DFT results

GaScN2 [P-4m2] by PBE0 → calculated smallest direct gap 4.775 eV
CdS [No. 156], +3% biaxial strain parallel to (0001) by GGA-PBEsol → calculated smallest direct gap 0.835 eV [lab value: unstrained CdS (P63mc): band gap 2.42 eV (bulk)]
argutite (GeO2), [100] axis strained uniaxially by -0.8% by WC → calculated smallest direct gap 0.928 eV [lab value: unstrained GeO2 (rutile, P42/mnm): band gap 4.68 eV]
demicheleite-(I) (BiSI) by HSE06@PBE → calculated smallest direct gap 2.526 eV [lab value: smallest direct gap 1.63 eV (room-temperature photoluminescence peak)]